Computed values

## Al4P2AsSb (space group Pmm2), +0.5% uniaxial strain along [100]
DFT-PBE results
strain energy: 0.182 meV atom⁻¹
uniaxial stress (+ tensile, − compressive): 0.521 GPa

## carborundum (space group P-6m2)
AM05 results
DOS near EF (about ±0.2 eV): 0.280 states/eV per atom
average Fermi velocity: 10.94 10⁵ m/s
relative energy E_rel (reference: Pm structure): 411.1 meV atom⁻¹

## BiTi2LaO6 (space group R32)
DFT-r2SCAN results
DOS near EF (about ±0.2 eV): 0.402 states/eV per atom

## cubic diamond (carbon), -3% uniaxial strain along [001]
non-SCC DFTB (tight binding) results
strain energy: 17.45 meV atom⁻¹
uniaxial stress (+ tensile, − compressive): -32.85 GPa

## LaKSiS4 (space group P21/m), +1.2% biaxial strain in the (001) plane
DFT-PBEsol results
theoretical band gap: 2.53 eV

## ordered Ge0.375Si0.625 (space group Amm2), +2% biaxial strain in the (100) plane
WC results
remark: without LO-TO splitting
top zone-centre optical mode: 466 cm^-1

## SiGe3 (space group P3m1), +1% biaxial strain in the (0001) plane
CHGNet 0.3.0 (machine-learned potential) results
V/N: 23.1 Å³/atom

## NiFeMn2 (space group P2/m), +0.8% biaxial strain in the (001) plane
DFT-PBE results
remark: doubtful
V/N: 11.5 Å³/atom

## Ti2Zr2CN3 (space group R-3m)
MACE-MPA-0 (machine-learned potential) results
E_form: -1.53 eV atom⁻¹

## lonsdaleite elemental silicon
DFT (LDA) results
theoretical minimum vertical band gap: 0.982 eV
experiment: Si (phase not stated): smallest direct gap 3.4 eV (4 K)

## CuFeSr2O6 (space group Fm-3m), -1.2% uniaxial strain along [111]
DFT-PBEsol results
remark: doubtful
uniaxial stress (+ tensile, − compressive): -2.391 GPa

## cobalt monoaluminide (space group Pm-3m), on the lattice of IrAl
DFT-PBE results
K0: 85 GPa
experiment: unstrained CoAl (CsCl type, Pm-3m): bulk modulus 162 GPa

## TaPI (space group P-6m2), P-6m2 order with 5% unlike pairs
PET-MAD-S 1.6 (machine-learned potential) results
remark: doubtful: it includes the strain energy of another functional's geometry
E_form: -0.27 eV atom⁻¹

## ordered InGa0.5Al0.5O3 (space group P-6m2), -2.25% biaxial strain in the (0001) plane
MACE-MPA-0 (machine-learned potential) results
strain energy: 11.64 meV atom⁻¹
half-trace of the in-plane stress tensor (compression negative): -7.449 GPa

## wurtzite cadmium(II) selenide (space group P63mc), +1% uniaxial strain along [0001]
DFT-PBE results
theoretical minimum vertical band gap: 0.499 eV
experiment: unstrained CdSe (P63mc): band gap 1.7 eV (300 K)

## NaSb (space group P4/mmm), on the lattice of NaPb
DFT-PBE results
remark: without LO-TO splitting
top zone-centre optical mode: 136 cm^-1

## SrMg2N2 (space group P-3m1), -1.2% biaxial strain in the (0001) plane
DFT-PBEsol results
one-third of the trace of the high-frequency dielectric tensor: 6.205
long-wavelength index of refraction (isotropic average): 2.491

## tin(IV) oxide (space group P42/nmc)
SevenNet-l3i5 (machine-learned potential) results
remark: without LO-TO splitting
top zone-centre optical mode: 676 cm^-1
experiment: SnO2 (rutile, P42/mnm): highest zone-centre phonon 776 cm⁻¹ (B2g Raman)

## antimony tritelluride (space group R-3m), +1.5% uniaxial strain along [11-20], other dimensions held
PBE+D3(BJ) results
remark: without LO-TO splitting
top zone-centre optical mode: 165 cm^-1
experiment: unstrained Sb2Te3 (rhombohedral, R-3m): highest zone-centre phonon 165 cm⁻¹ (Raman spectroscopy)

## Ba2TaRuO6 (space group P4/mmm)
DFT (LDA) results
remark: doubtful: it includes the strain energy of another functional's geometry
E_form: -2.81 eV atom⁻¹

## wurtzite AlN (space group P63mc), +2% uniaxial strain along [11-20]
DFT-PBE results
min. optical phonon freq. at Γ (imag. as negative): 236.7 cm^-1

## silicon(IV) oxide (space group P6222), +2.4% biaxial strain in the (0001) plane
Tersoff (force field) results
strain energy: 5.348 meV atom⁻¹
half-trace of the in-plane stress tensor (compression negative): 2.517 GPa

## NbTiCN (space group Cm)
DFT-PBEsol results
DOS near EF (about ±0.4 eV): 0.341 states/eV per atom

## rutile (titanium(IV) oxide), +2.4% uniaxial strain along [001]
DFT-PBEsol results
one-third of the trace of the high-frequency dielectric tensor: 8.146
long-wavelength index of refraction (isotropic average): 2.854
experiment: unstrained TiO2 (rutile, P42/mnm): electronic permittivity 7.37 (weighted mean over directions), refractive index 2.6 (single crystal, at 1000 nm)